{"compound": "CuZn2GaTe4", "space_group": "I-42m", "system": "on the lattice of CuCd2GaTe4", "method": "TASK", "calculated smallest direct gap [eV]": 1.084}
{"compound": "wurtsalt ZnZrN2", "system": "(0001) biaxial strain, ε = -1.5%", "method": "HSEsol", "calculated smallest direct gap [eV]": 3.684}
{"compound": "Ga3AlPAs3", "space_group": "Pmm2, #25", "system": "(001) biaxial strain, ε = +1.5%", "method": "DFT (PBEsol)", "calculated smallest direct gap [eV]": 0.846}
{"compound": "Sr2BiSbO6", "space_group": "R-3, #148", "method": "r2SCAN+rVV10", "calculated smallest direct gap [eV]": 3.429}
{"compound": "CaLuNO", "space_group": "Pmma, #51", "method": "HSE06 hybrid DFT", "calculated smallest direct gap [eV]": 2.479}
{"compound": "chalcopyrite CdSiSb2", "method": "LC-ωPBE", "calculated smallest direct gap [eV]": 5.078}
{"compound": "SbNO", "space_group": "Cc, #9", "method": "HSE06 hybrid DFT", "calculated smallest direct gap [eV]": 3.051}
{"compound": "Na3MoO3F3", "space_group": "R3, #146", "system": "-4.5% biaxial strain parallel to (0001), zero out-of-plane strain", "method": "HSE06 hybrid DFT", "calculated smallest direct gap [eV]": 5.898}
{"compound": "bismuth(III) sulfide (Bi2S3)", "space_group": "R-3c, #167", "system": "+0.8% axial strain in the [0001] direction", "method": "HSE06 hybrid DFT", "calculated smallest direct gap [eV]": 1.959, "energy relative to the unstrained cell [meV/atom]": 0.157, "uniaxial stress, positive in tension [GPa]": 0.226, "expt.": "Bi2S3 (Pnma): smallest direct gap = 1.7 eV (electrodeposited film)"}
{"compound": "SrCa2Se3", "space_group": "P-3m1", "system": "on the lattice of SrCa2S3", "method": "DD-RSH-CAM", "calculated smallest direct gap [eV]": 4.081}
{"compound": "MgZn4Se5", "space_group": "I-4m2", "system": "-4.5% biaxial strain in the (001) plane", "method": "r2SCAN+D4", "calculated smallest direct gap [eV]": 2.116}
{"compound": "Na2CaSnSTe3", "space_group": "Cm, #8", "system": "(100) biaxial strain, ε = +1%", "method": "DFT (PBEsol)", "calculated smallest direct gap [eV]": 1.086}
{"compound": "indium monoxide (InO)", "space_group": "Immm, #71", "method": "WC", "calculated smallest direct gap [eV]": 0.469}
{"compound": "CsInBr2", "space_group": "R-3m, #166", "system": "(0001) biaxial strain, ε = +2.25%", "method": "HSE06 hybrid DFT", "calculated smallest direct gap [eV]": 3.766, "energy relative to the unstrained cell [meV/atom]": 1.975, "mean in-plane stress, positive in tension [GPa]": 0.323}
{"compound": "γ-germanium(IV) nitride", "space_group": "Fd-3m, #227", "system": "-2% axial strain in the [001] direction", "method": "evGW0@PBEsol", "calculated smallest direct gap [eV]": 3.125}
{"compound": "AlSiTe", "space_group": "R-3m, #166", "system": "shear strain of +3% between the [1-100] and [0001] directions", "method": "r2SCANh", "calculated smallest direct gap [eV]": 2.047}
{"compound": "PbBrI", "space_group": "R-3m, #166", "system": "(0001) biaxial strain, ε = -1%", "method": "HSE12s", "calculated smallest direct gap [eV]": 2.857}
{"compound": "Cd2Ge2P3Sb", "space_group": "C2, #5", "method": "HSE06 hybrid DFT", "calculated smallest direct gap [eV]": 1.031, "hole mass (harmonic mean over directions) [m_e]": 0.155}
{"compound": "Mg2NH", "space_group": "R-3m, #166", "method": "HSE06 hybrid DFT", "calculated smallest direct gap [eV]": 2.984}
{"compound": "zinc-blende boron phosphide", "space_group": "F-43m, #216", "method": "HSE06 hybrid DFT", "calculated smallest direct gap [eV]": 4.363, "expt.": "BP (F-43m): smallest direct gap = 4.25 eV (film, photo- and electroreflectance)"}
{"compound": "ZnAlSbS", "space_group": "R3m", "system": "on the lattice of ZnAlAsS", "method": "r2SCAN meta-GGA", "remark": "doubtful: the gap is so narrow that the bands may be crossed or inverted", "calculated smallest direct gap [eV]": 0.122}
{"compound": "C2HgN2S2", "space_group": "P21/c, #14", "method": "DFT-LDA", "calculated smallest direct gap [eV]": 2.381}
{"compound": "TiSiO4", "space_group": "I-4", "method": "r2SCAN meta-GGA", "calculated smallest direct gap [eV]": 4.764}
{"compound": "InAlB2P4", "space_group": "Pmm2", "system": "at 2.5 GPa", "method": "HSE06 hybrid DFT", "calculated smallest direct gap [eV]": 1.056}
{"compound": "CuCdAlS3", "space_group": "Cm, #8", "system": "(001) biaxial strain, ε = +1%", "method": "DSH", "calculated smallest direct gap [eV]": 2.656}
{"compound": "AgCuCdSiSe4", "space_group": "I-4", "system": "+2.4% uniaxial strain along [110]", "method": "DD-r2SCANH", "calculated smallest direct gap [eV]": 1.342}
{"compound": "Ca2Al2S5", "space_group": "Ima2, #46", "method": "r2SCAN meta-GGA", "calculated smallest direct gap [eV]": 1.778}
{"compound": "Sc2ZnGeN4", "space_group": "I-4, #82", "system": "(110) biaxial strain, ε = +2.4%", "method": "DFT (PBEsol)", "calculated smallest direct gap [eV]": 2.720}
{"compound": "BiSbSeTe2", "space_group": "R-3m, #166", "method": "r2SCAN+rVV10", "calculated smallest direct gap [eV]": 0.334}
{"compound": "yttrium oxyselenide (Y2O2Se)", "space_group": "P-3m1, #164", "system": "(0001) biaxial strain, ε = +1.2%", "method": "DD-RSH-CAM", "calculated smallest direct gap [eV]": 3.946}
{"compound": "Ba2ZrSnO6", "space_group": "Fm-3m, #225", "method": "BEEF-vdW", "calculated smallest direct gap [eV]": 3.758, "expt.": "BaZr0.5Sn0.5O3 (alloy, Pm-3m): band gap = 4.2 eV (UV-vis diffuse reflectance at room temperature)"}
{"compound": "Rb2Te5", "space_group": "C2/m, #12", "system": "fixed Cs2Te5 cell", "method": "HSE06 hybrid DFT", "calculated smallest direct gap [eV]": 1.362}